First-principles data

At the PET-OMAD-S (machine-learned potential) level, Mg2Cd2S3Se (space group Cmmm) (+2% biaxial strain in (010), no Poisson relaxation) (remark: without LO-TO splitting) shows a highest optical phonon frequency at Γ of 270 1/cm.
At the SevenNet-l3i5 (machine-learned potential) level, LuAl3O6 (space group R3) shows a C44 of 98.67 GPa, a Poisson's ratio (Voigt–Reuss–Hill average) of 0.275, a longitudinal sound velocity vl (polycrystalline) of 7.373 km s⁻¹, a S-wave velocity of the polycrystalline material of 4.108 km s⁻¹ and an elastic-constant Debye temperature TD of 637.7 K.
According to DFT (PBE), LuCoMnO4 (space group R3m) (under biaxial strain of -3% in the (0001) plane) has a V/N of 11.8 Å³/atom.
At the PET-OMat-S (machine-learned potential) level, TaMo7N8 (space group P3m1) (remark: without LO-TO splitting) shows a highest optical phonon frequency at Γ of 601 1/cm.
At the AM05 level, Mg2TiO4 (space group Fd-3m) (on the lattice of Mg2SiO4) shows a harmonic mean of the directional hole effective masses of 1.843 mₑ.
According to DFT-LDA, half-Heusler LuPtBi has a V/N of 23.0 Å³/atom.
Measurements on GaN (P63mc) at ambient pressure find an electronic permittivity of 5.5. Measurements on GaN (wurtzite, P63mc) at ambient pressure find a refractive index of 2.5 (298 K, near band gap energy). According to PBE+D3(BJ), wurtzite gallium nitride (12 GPa) has a relative permittivity εr (electronic contribution, averaged over directions) of 5.543, a n∞ (orientational average) of 2.354 and an extraordinary minus ordinary refractive index of 0.038.
At the DFT (PBE) level, SrMgTi2O6 (space group I4mm) shows a V/N of 13.5 Å³/atom.
According to PET-OMat-S (machine-learned potential), SnSi3C2Ge2 (space group Cmm2) has a lowest zone-centre optic mode frequency (negative when imaginary) of 62.06 1/cm.
When CO2 (Pa-3) is measured, the volume is 14.82 Å³/atom (150 K, diffraction). At the PET-OMat-S (machine-learned potential) level, α-quartz-type carbon dioxide shows a V/N of 7.4 Å³/atom.
According to PBE+U, KCdMn2F7 (space group Imma) has a magnetization M of 0.00 μB per atom.
At the r²SCAN+D3(BJ)-ATM level, Hf2ZrNbO8 (space group R3m) shows a calculated VBM–CBM gap of 0.00 eV.